Calculated properties

We ran r²SCAN on ZrRhBi (F-43m) (remark: without LO-TO splitting) and found that its highest optical phonon frequency at Γ is 192 cm^-1. We ran r2SCAN with spin–orbit coupling on electrons in orthorhombic PbBa (Cmcm, orthorhombic) (remark: The undoped crystal's own electrons and holes change the coefficient by 10 μV/K or more up to 10²¹ per cm³ at 300 K, up to 10²¹ at 600 K and up to 10²¹ at 900 K, and the second set's often at heavier doping and lower temperature too. Those values hang on the overlap, and on giving electrons and holes the same relaxation time. r2SCAN can close a real gap. HSE06 gives these bands no gap) and found that its absolute Seebeck coefficient S(T = 600 K) at doping level N = 1e+18 cm⁻³ is -15 μV/K, its absolute Seebeck coefficient S(T = 600 K) at doping level N = 1e+19 cm⁻³ is -15 μV/K, its absolute Seebeck coefficient S(T = 600 K) at doping level N = 1e+20 cm⁻³ is -16 μV/K and its absolute Seebeck coefficient S(T = 600 K) at doping level N = 1e+21 cm⁻³ is -25 μV/K. In experiments on ZnS (F-43m), the electronic permittivity is 5.13. When zinc-blende ZnS (F-43m, cubic) is calculated with r²SCAN, the dominant Raman mode frequency is 273 cm^-1, the % of total integrated Raman intensity in the dominant peak is 100, the scattering efficiency per unit path length and solid angle of the strongest Raman peak is 30 ×10⁻⁹ per cm per sr, the Raman scattering efficiency integrated over the whole spectrum is 30 ×10⁻⁹ per cm per sr and the average electronic contribution to the dielectric constant is 5.43. We ran r²SCAN on monoclinic Ag2SiS3 (P2_1/c, monoclinic) and found that its thermal-expansion term (dE_g/dT)_TE at 300 K is -0.07 meV/K, its ΔEg from zero-point lattice expansion is -8 meV and its ΔEg(300 K) from thermal expansion (incl. zero-point) is -24 meV. When holes in Sr2AlNbO6 (Fm-3m) is calculated with HSE06 with spin–orbit coupling, the absolute Seebeck coefficient S(T = 600 K) at doping level N = 1e+18 cm⁻³ is 796 μV/K, the absolute Seebeck coefficient S(T = 600 K) at doping level N = 1e+19 cm⁻³ is 597 μV/K, the absolute Seebeck coefficient S(T = 600 K) at doping level N = 1e+20 cm⁻³ is 400 μV/K and the absolute Seebeck coefficient S(T = 600 K) at doping level N = 1e+21 cm⁻³ is 208 μV/K. When β-sodium metagallate (evaluated at temperature T = 600 K) is calculated with r²SCAN, the frequency at which the normalised accumulated lattice thermal conductivity for 100 nm crystallites reaches 50% is 76 cm^-1 and the frequency at which the normalised accumulated lattice thermal conductivity for 100 nm crystallites reaches 90% is 197 cm^-1. When holes in rhombohedral MgHfO3 (magnesium hafnate) (R3c, rhombohedral) is calculated with HSE06 with spin–orbit coupling, the absolute Seebeck coefficient S(T = 300 K) at doping level N = 1e+18 cm⁻³ is 711 μV/K, the absolute Seebeck coefficient S(T = 300 K) at doping level N = 1e+19 cm⁻³ is 513 μV/K, the absolute Seebeck coefficient S(T = 300 K) at doping level N = 1e+20 cm⁻³ is 318 μV/K and the absolute Seebeck coefficient S(T = 300 K) at doping level N = 1e+21 cm⁻³ is 154 μV/K. When tetragonal RhBa2O4 (I4_1/acd, tetragonal) (evaluated at temperature T = 300 K) is calculated with r²SCAN, the frequency at which the normalised accumulated lattice thermal conductivity for 100 nm crystallites reaches 50% is 64 cm^-1 and the frequency at which the normalised accumulated lattice thermal conductivity for 100 nm crystallites reaches 90% is 337 cm^-1. When monoclinic Mg3SrSi2 (C2/m, monoclinic) is calculated with HSE06 with spin–orbit coupling, the ratio of electrical conductivity to relaxation time at 300 K without doping is 140 ×10¹⁸ per Ω m s, the ratio of electrical conductivity to relaxation time at 600 K without doping is 130 ×10¹⁸ per Ω m s and the ratio of electrical conductivity to relaxation time at 900 K without doping is 130 ×10¹⁸ per Ω m s. When tetragonal Ga2GeSe (I-42d, tetragonal) is calculated with r²SCAN, the percent expansion of the a axis for 1% volume expansion is 0.34 and the axial strain εc (%) at a volume strain of 1% is 0.32. When lanarkite-type Pb2O5Se is calculated with r²SCAN, the mean on-site force constant Φii of Pb is 109 N/m, the mean on-site force constant Φii of Se is 900 N/m and the mean on-site force constant Φii of O is 212 N/m. We ran r2SCAN+rVV10 on rhombohedral SmNaSe2 (R-3m, rhombohedral) and found that its average volume per atom is 26.1 Å^3/atom. When rhombohedral Ag3NSeO3 (R3c, rhombohedral) (evaluated at temperature T = 300 K) is calculated with r²SCAN, the lattice thermal conductivity along the a axis is 0.83 W/(m K), the κL,b is 0.83 W/(m K) and the LTC along the c-axis is 0.91 W/(m K). When antiperovskite SnY3C is calculated with r²SCAN (remark: without LO-TO splitting), the highest optical phonon frequency at Γ is 411 cm^-1. We ran HSE06 with spin–orbit coupling on electrons in BaZrGe2O7 (C2) and found that its absolute Seebeck coefficient S(T = 300 K) at doping level N = 1e+18 cm⁻³ is -401 μV/K, its absolute Seebeck coefficient S(T = 300 K) at doping level N = 1e+19 cm⁻³ is -211 μV/K and its absolute Seebeck coefficient S(T = 300 K) at doping level N = 1e+20 cm⁻³ is -68 μV/K. We ran r2SCAN+rVV10 on cubic PrNaTe2 (Fd-3m, cubic) (evaluated at temperature T = 300 K) and found that its 3rd-order/2nd-order force ratio in percent for thermal displacements with classical statistics is 23 and its four-phonon share of heat-carrying phonon scattering in per cent is 10. We ran HSE06 with spin–orbit coupling on Cd2TeS (I-42d) and found that its Seebeck coefficient along a at zero doping and T = 900 K is -674 μV/K and its intrinsic c-axis thermopower at 900 K is -603 μV/K. When rutile-type palladium difluoride (P4_2/mnm, tetragonal) is calculated with r2SCAN and HSE06, the static εr is 5.8. We ran r2SCAN+rVV10 on KInBr4 (Pnna) and found that its K RMS displacement per axis at 298 K is 0.192 Å, its In RMS displacement per axis at 298 K is 0.173 Å and its Br RMS displacement per axis at 298 K is 0.206 Å. We ran r2SCAN+U on tetragonal NbRhNiO6 (P4_2nm, tetragonal) (remark: without LO-TO splitting) and found that its highest optical phonon frequency at Γ is 797 cm^-1. We ran HSE06 with spin–orbit coupling on electrons in orthorhombic InBi3S6 (Cmc2_1, orthorhombic) and found that its absolute Seebeck coefficient S(T = 900 K) at doping level N = 1e+18 cm⁻³ is -683 μV/K, its absolute Seebeck coefficient S(T = 900 K) at doping level N = 1e+19 cm⁻³ is -490 μV/K, its absolute Seebeck coefficient S(T = 900 K) at doping level N = 1e+20 cm⁻³ is -294 μV/K and its absolute Seebeck coefficient S(T = 900 K) at doping level N = 1e+21 cm⁻³ is -108 μV/K. When Er2Ru2O7 (Fd-3m) is calculated with r²SCAN, the Er RMS displacement per axis at 298 K is 0.072 Å, the Ru RMS displacement per axis at 298 K is 0.051 Å and the O RMS displacement per axis at 298 K is 0.071 Å. We ran r2SCAN with spin–orbit coupling on Ta2Ni3S8 (Pbam) (remark: The undoped crystal's own electrons and holes change the coefficient by 10 μV/K or more up to 10¹⁹ per cm³ at 600 K and up to 10²⁰ at 900 K, and the second set's often at heavier doping and lower temperature too. Those values, of which some even have their sign reversed, hang on the gap, and on giving electrons and holes the same relaxation time. r2SCAN usually makes a gap too narrow. HSE06 gives these bands a gap of 1.08 eV) and found that its S (undoped, τ ∝ 1/DOS, 600 K) is -560 μV/K and its S (undoped, τ ∝ 1/DOS, 900 K) is -399 μV/K. We ran PBEsol with spin–orbit coupling on dyscrasite (Ag3Sb) (Pmm2, orthorhombic) and found that its relative increase in electrical resistivity with temperature at 300 K is 0.34 % per K, its electrical resistivity at 77 K is 4.2 μΩ·cm, its 8 nm wire resistivity at 300 K along the best of three axes is 25 μΩ·cm, its current-weighted carrier mean free path ℓ (300 K) is 7.1 nm, its Drude scattering time τ at 300 K is 6.6 fs and its electronic thermal conductivity LσT at 300 K (Wiedemann–Franz) is 40 W/(m K).